DFT results

Calculations on bismuth indate (Cm) with HSEsol yield a theoretical E_gap of 3.6 eV.
With LMBJ, we obtain for Li3TaO4 (C2/m) (+2% biaxial strain in the (001) plane) a theoretical E_gap of 4.4 eV. Experiment gives unstrained Li3TaO4 (alloy, Fm-3m) a band gap of 4.65 eV.
With DFT-PBEsol, we obtain for Ba2LuPO6 (Fm-3m) (+1.6% biaxial strain in the (001) plane) a theoretical E_gap of 4.3 eV.
With DFT-r2SCAN, we obtain for RuSn4P4 (P1) a theoretical E_gap of 0.8 eV.
Calculations on Mg2Zn3Al (R-3m) ((0001) in-plane biaxial strain of +1.6%, no out-of-plane cell relaxation) with DFT-HSE06 yield a theoretical E_gap of 0.0 eV.
Calculations on BaPtTe6 (P-1) with DFT-HSE06 yield a theoretical E_gap of 0.9 eV.
Calculations on BaSrAg2S2Se (Cm) with DFT-PBEsol yield a theoretical E_gap of 1.0 eV.
Calculations on HfZr4Ga (P4/mmm) with DFT-HSE06 yield a theoretical E_gap of 0.0 eV.
With mBEEF, we obtain for PdCd2 (I4/mcm) (constrained to the PdIn2 lattice) a theoretical E_gap of 0.0 eV.
Calculations on Ga2AlP2Sb (P3m1) (under an applied pressure of 6 GPa) with HSEsol yield a theoretical E_gap of 0.6 eV.
Calculations on silicon diselenide (P-3m1) with DFT (LDA) yield a theoretical E_gap of 0.2 eV. When SiSe2 (phase not stated) is measured, the band gap is 2.4 eV.
Calculations on Na3Li3TePo2 (Imm2) (uniaxial strain ∥ [001]: +2.25%) with DFT-HSE06 yield a theoretical E_gap of 2.5 eV.
With LC-ωPBE, we obtain for LaTeF (R-3m) a theoretical E_gap of 6.2 eV.
With rMS-RPBEl, we obtain for TaAl (P2_13) a theoretical E_gap of 0.0 eV. Experimentally, TaAl (phase not stated) has a band gap of 0 eV (metallic, no gap).
Calculations on MgCu2S2 (R-3m) with revTPSS yield a theoretical E_gap of 0.7 eV.
With DSH, we obtain for BeZn2Se3 (Imm2) (on the lattice of BeZn2S3) a theoretical E_gap of 3.6 eV.
With DFT-PBEsol, we obtain for Mg4Zn2S4TeSe (Cm) (+4.5% shear strain between [001] and [010]) a theoretical E_gap of 2.4 eV.
Calculations on GaAl5PAs5 (P3m1) with SCAN yield a theoretical E_gap of 1.7 eV.
With B1WC, we obtain for InS (Pnnm) a theoretical E_gap of 2.2 eV. Experimentally, it has a band gap of 1.9 eV (single crystal, 300 K, optical measurements).
Calculations on ordered Na0.5Rb0.5SrCl3 (R3) with DFT (LDA) yield a theoretical E_gap of 4.8 eV.
With DFT-HSE06, we obtain for HgScAu2Si2 (P-6m2) a theoretical E_gap of 0.0 eV.
With DFT (LDA), we obtain for ordered Ba0.5Sr0.5Au2 (C2/m) a theoretical E_gap of 0.0 eV.
With DFT-PBEsol, we obtain for Zn3STe2 (P-3m1) a theoretical E_gap of 0.0 eV.
With TM, we obtain for TaWB (Cmcm) a theoretical E_gap of 0.0 eV.